Relaxed structures from a DFT study of P on Be's site in BeO (P63mc)

They can include metastable forms and reference structures, such as a clean host or a free molecule. Learned potentials proposed many of the starting structures, and made any amorphous part.

A periodic cell (Be111O112P, charge -4, atomic moments summing to 0.6 μB), relaxed in r2SCAN with forces of up to 0.13 eV/Å left:
224
Lattice="-1.3454 11.6517 -4.3705 -9.4179 6.991 4.3705 9.4179 -2.3303 8.741" pbc="T T T"
O -1.348 8.546 -2.714
O -2.725 10.843 -2.716
O -0.004 10.857 -2.652
O -4.08 13.21 -2.731
Be -2.599 12.499 -2.549
Be -1.361 10.119 -2.164
O -0.019 3.665 -0.792
O -1.413 5.547 -0.517
O -2.707 7.796 -0.531
O -0.002 7.793 -0.53
O -4.056 10.08 -0.524
O -1.353 10.097 -0.504
O 1.365 10.072 -0.524
O -5.398 12.408 -0.521
O -6.691 14.692 -0.526
O -2.782 12.367 -0.296
Be -1.325 3.885 -0.016
Be -2.716 6.25 0.016
Be -0.01 6.232 -0.006
Be 1.358 8.545 -0.002
Be -4.047 8.551 0.016
Be -1.352 8.557 0.007
Be 0.021 10.847 0.04
Be -5.375 10.872 0.009
Be -2.713 10.875 0.046
Be -6.719 13.182 0.011
Be -4.037 13.182 0.038
Be -8.035 15.516 -0.002
Be -5.367 15.519 -0.007
P 0.01 1.468 0.281
O -5.379 6.207 1.635
O -6.678 8.583 1.575
O -4.02 8.552 1.645
O -8.029 10.896 1.58
O 2.679 10.884 1.647
O -4.036 3.881 1.653
O -1.35 3.908 1.672
O 1.343 3.924 1.685
O -2.702 6.234 1.665
O 0.001 6.229 1.661
O 2.707 6.233 1.673
O -1.335 8.542 1.661
O 1.356 8.547 1.659
O 4.044 8.559 1.655
O -2.692 10.837 1.713
O -0.001 10.85 1.692
O -5.372 10.882 1.663
O -9.423 13.202 1.658
O -6.727 13.201 1.663
O -4.072 13.223 1.707
O -1.336 13.209 1.689
O -8.066 15.511 1.666
O -5.388 15.537 1.655
Be -2.681 12.434 2.143
Be -2.676 3.094 2.189
Be 2.669 3.103 2.208
Be -4.044 5.439 2.206
Be -1.355 5.446 2.19
Be 4.039 5.431 2.189
Be 1.35 5.452 2.197
Be -2.697 7.778 2.202
Be 0.005 7.772 2.187
Be 2.704 7.781 2.194
Be -6.734 10.085 2.18
Be -4.042 10.083 2.207
Be -1.349 10.092 2.21
Be 1.346 10.104 2.198
Be 4.045 10.116 2.203
Be -8.076 12.419 2.213
Be -5.387 12.425 2.211
Be -0.015 12.439 2.167
Be -9.418 14.764 2.185
Be -6.726 14.754 2.19
Be -4.051 14.763 2.199
Be -8.081 17.087 2.154
Be 1.357 0.767 2.288
Be 0 3.132 2.261
Be -5.388 7.753 2.261
O 0.002 1.565 2.492
O -7.482 7.435 3.547
O 6.225 9.828 3.549
O 4.068 0.779 3.841
O 5.384 3.11 3.837
O -6.543 5.265 3.805
O -3.966 5.392 3.839
O 4.026 5.41 3.842
O -1.34 5.471 3.846
O -5.133 7.681 3.803
O 5.314 7.665 3.837
O -2.616 7.787 3.846
O 0.021 7.781 3.841
O 2.684 7.773 3.84
O -6.777 10.125 3.827
O 1.317 10.105 3.847
O 3.909 10.114 3.839
O -2.692 12.428 3.842
O 0.002 12.429 3.841
O -6.701 14.779 3.847
O -4.046 14.758 3.839
O -2.674 3.091 3.851
O 2.687 3.107 3.867
O 1.365 5.473 3.854
O -4.045 10.103 3.854
O -1.347 10.103 3.86
O -5.38 12.42 3.86
O -8.022 12.545 3.858
O 1.471 0.697 3.986
O 0.003 3.266 3.97
Be -0.037 1.529 4.138
Be -5.391 6.216 4.327
Be 6.693 8.562 4.326
Be 4.035 -0.773 4.361
Be 2.718 1.538 4.411
Be 5.386 1.554 4.362
Be -1.353 3.914 4.405
Be 1.351 3.916 4.415
Be 4.029 3.873 4.374
Be -2.687 6.226 4.36
Be 0.005 6.222 4.369
Be 2.701 6.225 4.372
Be 5.373 6.187 4.378
Be -4.012 8.527 4.367
Be -1.321 8.551 4.377
Be 1.352 8.555 4.372
Be 4.038 8.556 4.356
Be -5.422 10.836 4.377
Be -8.13 10.918 4.352
Be -2.707 10.88 4.367
Be -0.011 10.887 4.374
Be 2.657 10.886 4.389
Be -6.703 13.233 4.388
Be -4.033 13.196 4.371
Be -1.347 13.206 4.356
Be -5.369 15.553 4.375
Be -8.431 6.6 4.47
Be -7.294 8.659 4.487
O -2.681 15.485 5.941
O 5.372 1.57 6.015
O 4.041 3.886 6.021
O 6.721 3.893 6.019
O -5.385 6.214 6.025
O -2.691 6.226 6.021
O 0.005 6.22 6.021
O 2.699 6.221 6.021
O 5.375 6.202 6.028
O 1.347 8.55 6.019
O 4.034 8.548 6.015
O -4.022 8.555 6.028
O -1.331 8.553 6.025
O -5.391 10.87 6.034
O -2.697 10.876 6.024
O -0.005 10.875 6.023
O 2.676 10.87 6.033
O -4.038 13.192 6.022
O -1.345 13.186 6.014
O 1.348 13.178 6.01
O 2.712 1.563 6.058
O -1.367 3.902 6.052
O 1.371 3.905 6.056
O -6.727 8.554 6.086
Be 6.73 0.785 6.525
Be 0.002 3.087 6.527
Be -4.053 5.445 6.534
Be -5.39 7.772 6.518
Be -2.694 7.778 6.539
Be 2.703 7.778 6.544
Be -1.333 14.763 6.535
Be 4.04 0.782 6.568
Be 2.702 3.108 6.57
Be 5.384 3.113 6.561
Be 8.071 3.099 6.584
Be -1.35 5.445 6.56
Be 1.352 5.445 6.569
Be 4.043 5.434 6.56
Be 6.726 5.446 6.56
Be 0.005 7.77 6.557
Be 5.382 7.778 6.566
Be -4.044 10.094 6.552
Be -1.347 10.109 6.553
Be 1.342 10.108 6.561
Be 4.046 10.099 6.565
Be -2.687 12.432 6.558
Be 0.008 12.436 6.56
Be 2.691 12.425 6.57
Be -4.022 14.764 6.571
O 4.032 0.785 8.214
O 6.714 0.792 8.172
O 0.001 3.102 8.176
O 2.697 3.104 8.199
O 5.369 3.117 8.206
O -4.035 5.441 8.188
O -1.342 5.447 8.197
O 1.349 5.445 8.2
O 4.037 5.431 8.191
O -2.691 7.781 8.169
O 0.003 7.77 8.193
O 2.699 7.774 8.172
O -1.348 10.107 8.193
O 1.336 10.099 8.2
O -2.686 12.42 8.209
O 0.001 12.414 8.209
O -1.38 14.752 8.174
Be 6.726 -0.785 8.695
Be 5.39 1.556 8.745
Be -1.337 3.869 8.712
Be 1.344 3.866 8.722
Be -2.701 6.231 8.707
Be 2.708 6.226 8.727
Be 1.362 8.548 8.722
Be -1.355 8.553 8.713
Be -2.687 10.882 8.744
Be -0.003 10.878 8.747
Be -1.326 13.239 8.738
Be 2.69 1.558 8.753
Be 4.027 3.885 8.759
Be 0.007 6.216 8.763
O 1.339 3.823 10.313
O -2.735 6.259 10.306
O -1.394 8.57 10.312
O 0.007 6.216 10.388
Be -1.39 5.411 10.868
Be 1.434 5.385 10.887
Be 0 7.826 10.889
Be 2.697 3.113 10.998

A periodic cell (Be51O52P, charge -5), relaxed in r2SCAN with forces of up to 0.29 eV/Å left:
104
Lattice="6.7271 6.991 0 -2.6908 9.3213 0 4.0363 2.3303 8.741" pbc="T T T"
P 0.225 1.282 0.014
Be 0.002 6.144 0.004
Be 1.342 8.534 0.006
Be 2.81 10.858 -0.001
Be 4.008 13.233 -0.001
Be 5.787 6.58 0.051
Be -0.41 10.917 0.054
O 1.352 3.875 1.655
O 4.043 3.862 1.658
O 0.012 6.167 1.68
O 2.715 6.211 1.657
O 5.417 6.226 1.674
O -1.294 8.466 1.693
O 1.349 8.523 1.68
O 4.037 8.543 1.655
O 0.057 10.876 1.676
O 2.751 10.877 1.684
O 5.402 10.872 1.671
O 4.034 13.204 1.672
Be -1.433 10.127 1.792
Be 4.069 5.439 2.134
Be 2.688 3.08 2.189
Be 1.367 5.423 2.175
Be 0.011 7.744 2.204
Be 2.703 7.765 2.173
Be 5.409 7.796 2.205
Be 1.359 10.092 2.155
Be 4.069 10.086 2.2
Be 2.697 12.42 2.193
Be 5.385 12.419 2.204
Be 4.068 14.772 2.197
Be 6.733 10.119 2.269
O 6.753 8.574 2.427
O 2.662 3.097 3.825
O 4.03 5.426 3.799
O 1.362 5.455 3.808
O 0.015 7.744 3.845
O 2.675 7.778 3.826
O 1.367 10.084 3.813
O 2.676 12.426 3.829
O 5.36 12.452 3.846
O 4.034 14.773 3.823
O 5.26 7.718 3.92
O 4.042 10.096 3.856
O 6.7 10.259 3.942
O 8.153 7.695 4.019
Be 6.767 8.525 4.095
Be 2.687 6.225 4.345
Be 1.325 3.923 4.395
Be 4.006 3.885 4.36
Be 5.374 6.214 4.377
Be 1.334 8.541 4.376
Be 4.017 8.537 4.42
Be -0.009 10.827 4.383
Be 2.675 10.869 4.39
Be 4.026 13.233 4.389
Be 6.728 13.208 4.42
Be 5.4 15.537 4.413
Be 5.36 10.921 4.459
O 3.942 3.938 5.938
O 2.665 6.247 5.946
O 4.015 13.289 5.94
O 5.414 6.232 5.977
O 1.334 8.538 6.011
O 4.001 8.532 6.05
O 6.711 8.569 6.041
O 2.623 10.827 5.981
O 8.015 10.925 5.982
O 6.799 13.246 5.991
O 5.391 15.495 6.047
O 6.746 17.835 5.986
O 5.298 10.864 6.07
Be 4.022 5.502 6.529
Be 9.33 10.069 6.53
Be 8.052 12.445 6.541
Be 4.034 14.747 6.543
Be 2.67 7.756 6.585
Be 5.404 7.782 6.564
Be 8.052 7.774 6.596
Be 1.315 10.088 6.554
Be 3.975 10.09 6.635
Be 6.691 10.096 6.58
Be 6.716 14.715 6.561
Be 2.511 12.459 6.774
Be 4.969 12.29 6.878
O 3.639 12.027 7.787
O 8.878 9.791 7.947
O 4.034 5.934 7.986
O 6.69 5.39 8.195
O 7.938 7.592 8.179
O 2.611 7.811 8.232
O 5.423 7.803 8.227
O 6.631 10.07 8.232
O 8.183 12.414 8.193
O 6.741 14.737 8.222
O 8.084 17.038 8.178
O 4.061 9.925 8.261
O 5.729 12.348 8.263
Be 5.359 6.233 8.684
Be 6.774 8.522 8.691
Be 8.053 10.827 8.685
Be 2.715 10.977 8.692
Be 9.47 13.198 8.715
Be 5.351 15.481 8.71

A periodic cell (Be51O52P, charge -5), relaxed in r2SCAN with forces of up to 0.61 eV/Å left:
104
Lattice="6.7271 6.991 0 -2.6908 9.3213 0 4.0363 2.3303 8.741" pbc="T T T"
Be 0.009 6.17 0.01
Be 2.76 10.862 0.015
Be 1.313 13.132 0.018
Be 4.003 13.258 0.019
P 0.115 1.481 0.147
Be -0.488 10.973 0.083
O 1.362 3.902 1.642
O 5.376 6.195 1.64
O 4.03 8.555 1.624
O 5.382 10.893 1.635
O 4.034 3.861 1.681
O 0.006 6.187 1.682
O 2.707 6.224 1.668
Be 5.579 7.876 1.681
O -1.318 8.488 1.68
O 1.338 8.544 1.68
Be 6.733 9.888 1.688
O 0.031 10.879 1.692
O 2.729 10.875 1.683
O 4.026 13.214 1.677
Be -1.486 10.15 1.848
Be 2.662 3.087 2.21
Be 1.346 5.415 2.191
Be 4.049 5.453 2.187
Be 0.003 7.762 2.201
Be 2.718 7.778 2.183
Be 1.338 10.098 2.168
Be 4.088 10.077 2.195
Be 2.694 12.42 2.197
Be 5.398 12.404 2.201
Be 4.04 14.791 2.192
O 6.708 8.565 2.531
O 2.675 3.101 3.847
O 4.031 5.429 3.827
O 1.35 5.453 3.828
O 2.68 7.785 3.835
O 1.367 10.087 3.824
O 4.052 10.093 3.846
O 2.694 12.424 3.832
O 5.374 12.44 3.84
O 4.039 14.773 3.825
O 0.012 7.742 3.856
O 5.289 7.731 4.118
O 8.156 7.702 4.062
Be 6.709 8.559 4.086
O 6.714 10.202 4.125
Be 2.687 6.23 4.348
Be 1.311 3.891 4.419
Be 4.018 3.882 4.369
Be 5.386 6.245 4.408
Be 1.341 8.543 4.372
Be 4.049 8.534 4.441
Be -0.013 10.842 4.399
Be 2.699 10.85 4.359
Be 5.395 10.875 4.449
Be 4.047 13.231 4.359
Be 6.727 13.193 4.39
Be 5.393 15.549 4.418
O 2.658 6.249 5.949
O 4.069 13.245 5.944
O 4.034 3.896 5.967
O 5.436 6.183 6.021
O 1.33 8.537 6.02
O 2.662 10.83 5.957
O 8.085 10.941 6.034
O 6.73 13.209 6.019
O 6.767 17.85 6.017
O 3.998 8.562 6.1
O 5.319 10.889 6.094
O 5.395 15.497 6.074
O 6.745 8.553 6.169
Be 1.341 10.105 6.544
Be 8.085 12.445 6.549
Be 2.666 3.098 6.598
Be 4.049 5.482 6.557
Be 2.689 7.77 6.599
Be 5.411 7.779 6.563
Be 8.063 7.779 6.573
Be 6.722 10.091 6.574
Be 2.725 12.419 6.563
Be 4.042 14.735 6.562
Be 6.722 14.741 6.576
Be 4.004 10.121 6.654
Be 5.333 12.413 6.676
O 3.396 12.07 7.886
O 4.011 6.059 7.959
O 8.877 9.801 8.006
O 6.701 5.425 8.198
O 8.047 7.627 8.25
O 2.588 7.867 8.239
O 6.611 10.121 8.249
O 5.637 12.396 8.22
O 8.141 12.448 8.185
O 6.736 14.752 8.23
O 8.052 17.099 8.183
O 5.452 7.834 8.253
O 4.044 9.964 8.275
Be 5.36 6.268 8.686
Be 9.375 8.53 8.701
Be 6.756 8.571 8.715
Be 5.334 10.913 8.729
Be 8.006 10.859 8.684
Be 2.681 10.951 8.724
Be 9.428 13.257 8.701

A periodic cell (Be51O52P, charge -1), relaxed in r2SCAN with forces of up to 0.20 eV/Å left:
104
Lattice="6.7271 6.991 0 -2.6908 9.3213 0 4.0363 2.3303 8.741" pbc="T T T"
Be -1.417 8.541 0.028
Be -0.013 10.916 0.019
Be 5.549 10.349 0.069
P 6.394 8.313 0.463
O 1.402 3.975 1.621
O -0.007 6.221 1.627
O 2.697 6.224 1.631
O 1.341 8.533 1.641
O 4.012 8.498 1.617
O 0.107 10.847 1.65
O 2.751 10.846 1.629
O 1.337 13.139 1.64
O 4.042 13.171 1.64
O 5.297 6.023 1.7
O -1.351 8.537 1.676
O 5.437 10.831 1.666
O 7.148 8.751 1.92
Be 1.353 5.483 2.149
Be 5.279 7.564 2.116
Be 5.386 12.405 2.132
Be 2.691 3.09 2.164
Be 3.978 5.346 2.194
Be -0.003 7.75 2.174
Be 2.678 7.755 2.167
Be 1.418 10.08 2.168
Be 4.083 10.062 2.174
Be 2.702 12.401 2.165
Be 4.022 14.707 2.189
Be -1.178 10.061 2.287
Be 6.834 10.228 2.261
O 2.679 3.093 3.818
O 4.01 5.416 3.834
O 1.336 5.455 3.8
O 5.396 7.75 3.76
O 0.01 7.754 3.826
O 2.698 7.77 3.81
O 1.378 10.084 3.816
O 4.044 10.089 3.825
O 2.685 12.416 3.825
O 5.373 12.425 3.821
O 4.048 14.732 3.829
O 8.126 7.716 3.888
O 6.728 10.14 3.878
Be 1.34 3.912 4.35
Be 2.675 6.223 4.349
Be 5.393 6.205 4.327
Be 4.048 8.536 4.348
Be 6.747 8.541 4.321
Be 4.022 3.878 4.362
Be 1.356 8.535 4.365
Be 0.029 10.849 4.359
Be 2.697 10.869 4.368
Be 5.372 10.885 4.371
Be 4.026 13.19 4.364
Be 6.719 13.199 4.354
Be 5.395 15.501 4.388
O 5.424 6.248 5.93
O 8.031 10.91 5.949
O 3.996 3.902 6.001
O 2.653 6.241 5.958
O 1.333 8.549 5.996
O 4.041 8.559 5.989
O 6.734 8.559 5.978
O 2.664 10.896 6.027
O 5.35 10.888 6.013
O 3.995 13.2 6.03
O 6.703 13.207 6.006
O 5.378 15.514 6.021
O 6.731 17.829 5.955
Be 2.621 3.087 6.436
Be 4.043 5.53 6.494
Be 5.385 7.79 6.53
Be 8.068 7.761 6.54
Be 1.325 10.091 6.549
Be 6.704 10.11 6.518
Be 8.075 12.443 6.521
Be 2.611 12.466 6.55
Be 4.019 14.765 6.54
Be 6.728 14.755 6.548
Be 2.687 7.773 6.586
Be 4.008 10.112 6.554
Be 5.357 12.436 6.552
O 9.107 9.906 7.943
O 4.132 5.835 7.975
O 6.717 5.439 8.191
O 8.03 7.706 8.191
O 2.667 7.906 8.159
O 5.415 7.88 8.17
O 6.645 10.124 8.171
O 3.987 10.165 8.2
O 5.35 12.447 8.196
O 8.074 12.388 8.163
O 6.725 14.742 8.192
O 8.026 17.101 8.199
O 2.554 12.488 8.273
Be 7.994 10.841 8.648
Be 5.393 6.32 8.677
Be 9.381 8.524 8.738
Be 3.996 8.556 8.693
Be 6.728 8.57 8.709
Be 5.334 10.892 8.725
Be 6.76 13.2 8.717
Be 5.373 15.511 8.724
Be 8.086 15.522 8.712

A periodic cell (Be111O112P, charge -1), relaxed in r2SCAN:
224
Lattice="-1.3454 11.6517 -4.3705 -9.4179 6.991 4.3705 9.4179 -2.3303 8.741" pbc="T T T"
O -1.341 8.524 -2.719
O -2.793 10.672 -2.668
O 0.006 10.882 -2.675
O -4.084 13.147 -2.735
Be -1.363 10.064 -2.163
Be -2.819 12.209 -2.243
O 0.117 3.513 -0.735
O -1.355 5.603 -0.572
O -2.677 12.404 -0.59
O -2.718 7.805 -0.53
O 0.017 7.817 -0.539
O -4.068 10.085 -0.51
O -1.341 10.101 -0.518
O 1.362 10.105 -0.53
O -5.385 12.422 -0.542
O -6.724 14.775 -0.547
Be -2.664 6.22 -0.016
Be -0.013 6.227 -0.035
Be -4.054 8.539 0.016
Be -1.348 8.542 -0.004
Be 1.358 8.555 -0.005
Be -5.394 10.872 0.008
Be -2.696 10.86 -0.006
Be 0.015 10.858 0.028
Be -6.723 13.218 -0.012
Be -4.024 13.195 -0.026
Be -8.076 15.549 -0.004
Be -1.157 3.325 0.094
Be -9.474 17.871 0.05
P -0.334 1.323 0.513
O -4.008 3.874 1.645
O 1.424 4.005 1.644
O 0.01 6.234 1.644
O 2.728 6.262 1.648
O 1.351 8.555 1.649
O 4.047 8.559 1.638
O -8.02 10.917 1.578
O -2.691 10.873 1.645
O 2.681 10.882 1.645
O -9.398 13.216 1.631
O -6.701 13.23 1.629
O -4.019 13.204 1.628
O -1.341 13.2 1.635
O -8.062 15.546 1.643
O -5.368 15.544 1.631
O -1.292 3.844 1.682
O -5.387 6.215 1.663
O -2.693 6.212 1.651
O -4.053 8.542 1.665
O -1.353 8.545 1.651
O -6.761 8.551 1.68
O -5.376 10.882 1.653
O -0.003 10.865 1.668
O 0.45 1.792 1.92
Be -1.335 5.427 2.134
Be -2.659 3.077 2.181
Be 2.716 3.138 2.182
Be -4.027 5.434 2.177
Be 1.378 5.505 2.173
Be 4.048 5.451 2.18
Be -5.404 7.772 2.194
Be -2.696 7.76 2.18
Be -0.002 7.771 2.173
Be 2.702 7.79 2.181
Be -6.736 10.122 2.185
Be -4.039 10.101 2.183
Be -1.35 10.093 2.185
Be 1.344 10.099 2.189
Be 4.027 10.106 2.165
Be -5.372 12.44 2.173
Be -2.682 12.428 2.172
Be 0.004 12.427 2.182
Be -8.055 12.456 2.177
Be -9.411 14.755 2.188
Be -6.713 14.773 2.173
Be -4.03 14.759 2.165
Be -8.06 17.084 2.194
Be 1.529 0.767 2.31
Be 0.123 3.26 2.279
O 6.444 9.886 3.595
O 4.066 0.781 3.845
O -2.68 3.098 3.83
O 2.695 3.106 3.843
O 5.386 3.11 3.831
O -4.043 5.444 3.831
O -1.346 5.442 3.823
O 4.02 5.416 3.832
O 1.35 5.454 3.84
O 5.327 7.692 3.83
O -5.414 7.781 3.839
O -2.699 7.771 3.83
O -0.009 7.773 3.829
O 2.671 7.76 3.832
O -6.703 10.132 3.839
O -4.03 10.106 3.832
O -1.351 10.102 3.834
O 1.326 10.099 3.837
O 3.956 10.075 3.819
O -5.356 12.449 3.825
O -2.679 12.434 3.825
O 0.005 12.432 3.835
O -7.998 12.554 3.817
O -6.698 14.803 3.822
O -4.032 14.76 3.808
O 1.413 0.752 3.92
O 0.023 3.158 3.906
O -6.757 5.47 3.851
O -8.204 7.833 3.93
Be 0.022 1.555 4.334
Be 5.31 10.815 4.298
Be -8.039 11.001 4.332
Be 4.048 -0.771 4.367
Be 2.728 1.56 4.407
Be 5.401 1.562 4.372
Be -4.029 3.887 4.355
Be -1.342 3.898 4.375
Be 1.368 3.907 4.401
Be 4.037 3.876 4.374
Be -5.394 6.227 4.371
Be -2.688 6.216 4.353
Be -0.003 6.218 4.357
Be 2.687 6.212 4.371
Be 5.359 6.178 4.375
Be -1.349 8.548 4.36
Be 1.335 8.544 4.364
Be 4.013 8.518 4.361
Be 6.679 8.494 4.375
Be -6.735 8.605 4.408
Be -4.04 8.554 4.362
Be -5.367 10.898 4.367
Be -2.688 10.882 4.365
Be -0.006 10.88 4.365
Be 2.666 10.876 4.367
Be -4.021 13.214 4.361
Be -1.337 13.21 4.365
Be -6.69 13.262 4.361
Be -5.364 15.555 4.356
O -2.689 15.497 5.949
O 2.704 1.558 6.046
O 5.385 1.559 6.02
O -1.342 3.891 6.024
O 1.357 3.89 6.041
O 4.026 3.866 6.029
O 6.717 3.887 6.006
O 5.337 6.149 6.028
O -5.369 6.218 6.02
O -2.682 6.221 6.006
O -0.001 6.217 6.013
O 2.677 6.203 6.025
O 1.338 8.547 6.014
O 4.005 8.518 6.019
O -6.606 8.554 6.037
O -3.999 8.554 6.008
O -1.335 8.553 6.007
O -5.353 10.894 6.018
O -2.681 10.882 6.013
O -0.001 10.884 6.013
O 2.675 10.879 6.016
O -4.025 13.205 6.01
O -1.338 13.207 6.017
O 1.349 13.219 6.027
Be 6.749 0.786 6.535
Be 0.008 3.103 6.542
Be -4.025 5.441 6.538
Be -1.342 5.444 6.548
Be -2.671 7.778 6.539
Be -0.001 7.772 6.547
Be -1.34 10.107 6.549
Be 1.338 10.106 6.547
Be 2.703 12.436 6.545
Be -4.035 14.755 6.549
Be 4.051 0.78 6.565
Be 2.693 3.105 6.577
Be 5.392 3.107 6.559
Be 8.08 3.118 6.601
Be 1.337 5.44 6.565
Be 4.011 5.405 6.568
Be 6.716 5.421 6.564
Be 5.306 7.67 6.585
Be -5.314 7.774 6.56
Be 2.671 7.755 6.551
Be -4.022 10.108 6.551
Be 3.997 10.073 6.55
Be -2.686 12.432 6.553
Be 0.004 12.436 6.555
Be -1.359 14.762 6.551
O 6.742 0.718 8.181
O 4.045 0.78 8.212
O 0.014 3.105 8.191
O 2.689 3.111 8.225
O 5.382 3.104 8.208
O -4.029 5.447 8.181
O -1.343 5.444 8.191
O 1.335 5.443 8.216
O 4.015 5.429 8.224
O -2.684 7.783 8.177
O 0.002 7.78 8.189
O 2.691 7.758 8.195
O -1.338 10.113 8.188
O 1.351 10.113 8.184
O -2.695 12.421 8.203
O 0.002 12.438 8.202
O -1.367 14.744 8.211
Be 5.433 1.548 8.732
Be 2.7 1.559 8.746
Be -1.339 3.873 8.704
Be -2.697 6.234 8.703
Be -0.009 6.235 8.74
Be -1.346 8.564 8.727
Be 1.359 8.56 8.714
Be -2.684 10.873 8.743
Be 0.007 10.881 8.739
Be -1.353 13.194 8.743
Be 1.342 3.894 8.752
Be 4.042 3.876 8.753
Be 2.674 6.214 8.757
O -2.729 6.237 10.319
O -1.366 8.573 10.341
O 1.328 3.915 10.417
O -0.035 6.246 10.383
Be -1.404 5.418 10.815
Be 2.677 3.127 10.938
Be 1.268 5.49 10.945
Be 0.02 7.87 10.89

A periodic cell (Be51O52P, charge -4, atomic moments summing to 0.6 μB), relaxed in r2SCAN with forces of up to 0.28 eV/Å left:
104
Lattice="6.7271 6.991 0 -2.6908 9.3213 0 4.0363 2.3303 8.741" pbc="T T T"
Be 5.518 6.42 0.025
Be 5.561 10.271 0.109
P -0.13 1.473 0.293
O 4.016 3.851 1.646
O -0.011 6.195 1.64
O 2.684 6.216 1.648
O -1.345 8.522 1.645
O 1.312 8.54 1.648
O 0.014 10.861 1.649
O 2.709 10.876 1.649
O 4.016 13.212 1.642
O 1.344 3.896 1.654
O 5.339 6.151 1.685
O 3.947 8.536 1.661
O 5.373 10.856 1.689
Be 5.432 7.801 1.9
Be 1.337 5.439 2.149
Be 5.367 12.409 2.127
Be 2.667 3.088 2.164
Be 4.017 5.42 2.171
Be -0.021 7.75 2.162
Be 2.665 7.763 2.18
Be -1.363 10.098 2.182
Be 1.347 10.089 2.154
Be 4.042 10.069 2.193
Be 6.728 10.102 2.247
Be 2.684 12.427 2.162
Be 4.022 14.77 2.17
O 6.723 8.553 2.496
O 2.673 3.091 3.819
O 4.007 5.405 3.826
O 1.341 5.464 3.793
O 0.002 7.736 3.823
O 2.656 7.773 3.825
O 1.375 10.083 3.79
O 4.043 10.092 3.836
O 2.684 12.426 3.812
O 5.362 12.45 3.807
O 4.037 14.769 3.807
O 6.709 10.258 3.938
O 5.506 16.991 3.914
O 5.259 7.711 3.997
Be 6.69 8.524 4.146
Be 2.671 6.229 4.341
Be 2.697 10.85 4.336
Be 4.041 13.229 4.329
Be 1.327 3.928 4.365
Be 4.018 3.874 4.368
Be 5.365 6.222 4.366
Be 1.333 8.535 4.362
Be 4.02 8.52 4.409
Be 0.02 10.832 4.359
Be 5.366 10.909 4.403
Be 6.72 13.197 4.355
Be 5.399 15.515 4.394
O 2.648 6.241 5.936
O 2.677 10.827 5.933
O 8.051 10.941 5.946
O 4.071 13.232 5.929
O 6.76 17.827 5.944
O 4.036 3.883 5.999
O 5.435 6.199 5.972
O 1.32 8.544 5.991
O 4.021 8.553 6.045
O 6.747 8.565 6.018
O 5.346 10.899 6.039
O 6.723 13.208 6.003
O 5.388 15.51 6.027
Be 2.636 3.082 6.478
Be 4.04 5.512 6.513
Be 5.406 7.776 6.541
Be 1.339 10.102 6.53
Be 2.738 12.399 6.496
Be 8.09 12.441 6.539
Be 4.033 14.748 6.538
Be 2.692 7.767 6.621
Be 8.072 7.792 6.577
Be 4.018 10.099 6.591
Be 6.736 10.095 6.553
Be 5.368 12.437 6.582
Be 6.726 14.759 6.554
O 4.026 6.009 7.928
O 8.88 9.807 7.868
O 3.159 12.168 7.917
O 6.705 5.4 8.181
O 8.004 7.651 8.201
O 5.44 7.832 8.202
O 2.621 7.97 8.168
O 4.064 10.033 8.22
O 6.617 10.12 8.206
O 8.094 12.397 8.175
O 5.494 12.457 8.217
O 6.73 14.758 8.197
O 8.057 17.146 8.167
Be 5.341 6.227 8.682
Be 4.011 8.506 8.688
Be 6.748 8.552 8.698
Be 8.056 10.827 8.686
Be 2.71 10.907 8.685
Be 5.347 10.882 8.716
Be 3.998 13.176 8.703
Be 6.801 13.205 8.726
Be 5.352 15.508 8.714
Be 8.066 15.588 8.706
